DFT results

When SrCaZnS3 [Cmcm] is calculated with DFT (PBEsol), the heat of formation is -1.69 eV/atom. When the (100) facet of LuPtAl [Pnma] (10.0 Å thick layer) is calculated with DFT (PBEsol) (remark: doubtful), the DOS within ~0.2 eV of E_F is 0.575 states/eV per atom. When ordered Sr0.5Ca0.5F [R-3m] is calculated with SOGGA (remark: doubtful: it includes the strain energy of another functional's geometry), the heat of formation is -2.85 eV/atom. When the (001) surface of LaIrGe [P213] (12.9 Å film) is calculated with HSE06 hybrid DFT, the DOS within ~0.2 eV of E_F is 0.410 states/eV per atom. We ran r2SCAN meta-GGA on the (101) facet of Ta5W4Cu [P4/mmm] (12.6 Å thick layer) and found that its surface energy σ is 3.43 J/m². When a 2D sheet of ZrF4 [Ccce] (1L) is calculated with HSE06+D3, the calculated smallest valence-to-conduction band gap at the same k-point is 7.932 eV. When TlAu3O6 [C2/m] is calculated with HSE06+D3, the calculated smallest valence-to-conduction band gap at the same k-point is 2.778 eV. We ran HSE06+D3 on a 2D sheet of ZrSe2Cl2 [C2/m] (2 monolayers) and found that its EA is 4.15 eV. We ran r²SCAN+rVV10 on Ni10Al2Se3S [Amm2] and found that its mean atomic volume is 14.1 Å³/atom. We ran DFT-LDA on a 2D sheet of HfNb2Te6 [C2/m] (1L) (remark: doubtful: it includes the strain energy of another functional's geometry) and found that its heat of formation is -0.46 eV/atom. When YBiO3 [R-3] is calculated with HSE06 hybrid DFT, the calculated bandgap is 4.01 eV. Experimentally, YBiO3 (defective fluorite-type cubic, Fm-3m) has a smallest direct gap of 3.6 eV (film, spectroscopic ellipsometry and optical transmission). When the (11-20) facet of Eu2O2S [P-3m1] (7.7 Å thick layer) is calculated with HSE06 hybrid DFT (remark: doubtful: differences from other cells or methods may come from unequal k-meshes, smearings or other settings), the highest spin moment of any atom is 5.964 μ_B. When the (11-20) facet of YScAsTe [R3m] (6.0 Å thick layer) is calculated with optPBE-vdW, the work function Φ is 3.78 eV. We ran HSE06 hybrid DFT on Ta8Zn [I4/mmm] and found that its calculated bandgap is 0.00 eV. We ran N12 on Cu4As [I4/m] and found that its DOS within ~0.2 eV of E_F is 0.282 states/eV per atom, its shear modulus (VRH average) is 33.29 GPa, its modulus of elasticity (Hill average) is 91.75 GPa, its elastic stiffness c11 is 169.9 GPa, its elastic stiffness c12 is 102.5 GPa and its elastic stiffness c13 is 105.7 GPa. When Cu_Nb in Nb3S4 [P63/m] (1 in every 12 substituted) is calculated with AM05 (remark: doubtful: it includes the strain energy of another functional's geometry), the substitution energy E_sub is 2.64 eV. When Mg5Pt6Al [Immm] is calculated with DFT-LDA, the DOS within ~0.4 eV of E_F is 0.230 states/eV per atom. We ran DFT (PBEsol) on Co_Pd (next to 4 Cr and 8 Pd) in CrPd6Ga [P4/mmm] (1 in every 24 substituted) and found that its DOS within ~0.4 eV of E_F is 0.951 states/eV per atom, its spin polarization ratio near the Fermi energy is 32.64 %, its net magnetic moment of the simulation cell (spin only) is 11.83 μ_B and its highest spin moment of any atom is 2.469 μ_B. We ran r²SCAN+D3(BJ) on Pb_Nb in 1T-NbTe2 (doped with 25% lead) and found that its DOS within ~0.4 eV of E_F is 0.470 states/eV per atom. When the (100) facet of stannite Cu2CdSiTe4 [I-42m] (9.1 Å thick layer) is calculated with DFT-LDA (remark: doubtful: the cells may differ in a second way, such as a distortion that only some of them made, so their differences needn't come from the stated change), the calculated smallest valence-to-conduction band gap at the same k-point is 0.702 eV. When BSe [R3m] is calculated with MACE-MPA-0+D3(BJ) (machine-learned potential) (remark: doubtful: it relaxed to a cell whose proportions differ from the given one's by over 8%), the mean atomic volume is 18.1 Å³/atom. We ran r2SCAN meta-GGA on Mg3Zn5S7Se [P3m1] and found that its cell parameter a is 3.902 angstrom and its lattice constant c is 25.54 angstrom. When F_O (site 3 of 3) in MgY2HfO6 [P21/c] (1 in every 24 substituted) is calculated with DFT (PBEsol) (remark: doubtful), the net magnetic moment of the simulation cell (spin only) is 0.364 μ_B and the highest spin moment of any atom is 0.053 μ_B. When the (100) facet of Mg2IrZn2 [C2/c] (9.1 Å thick layer) is calculated with r²SCAN+D3(BJ), the DOS within ~0.2 eV of E_F is 0.398 states/eV per atom. When Ti_Ni in trirutile-type NiTa2O6 (1 in every 4 substituted) is calculated with HSE06 hybrid DFT (remark: doubtful), the calculated widest DOS gap near the Fermi level E_F is 1.607 eV. When Pb_Nb in NbAu2 [P6/mmm] (1 in every 9 substituted) is calculated with HSE06 hybrid DFT (remark: doubtful), the substitution energy E_sub is 1.88 eV. When Y6Co3PdAu2C3 [C2/m] is calculated with PET-OMat-S (machine-learned potential), the compression modulus is 112 GPa. We ran HSE06 hybrid DFT on In_Mg^× in SrMg4In8 [C2/m] (cell size N_atoms = 26) and found that its DOS within ~0.4 eV of E_F is 0.382 states/eV per atom. We ran DFT (PBEsol) on the (111) facet of Ag3ZnIn8 [Pm-3m] (11.3 Å thick layer) and found that its surface energy σ is 0.63 J/m². We ran TM on a neutral H vacancy in VTe2H [R3m] (28-atom cell, from the pure elements) (remark: doubtful: it includes the strain energy of another functional's geometry) and found that its E_form is 0.18 eV. We ran MVS on the (0001) facet of Ni3Sn-type UPt3 (9.9 Å thick layer) and found that its DOS within ~0.2 eV of E_F is 0.407 states/eV per atom, its spin polarization ratio near the Fermi energy is 28.81 % and its highest spin moment of any atom is 2.259 μ_B. When Zn_Te^× (site 4 of 8) in ordered Hg0.625Zn0.375Te [P1] (32-site supercell, all Δμ = 0 relative to the elemental phases) is calculated with PET-OMAD-S (machine-learned potential), the E_form is 2.13 eV.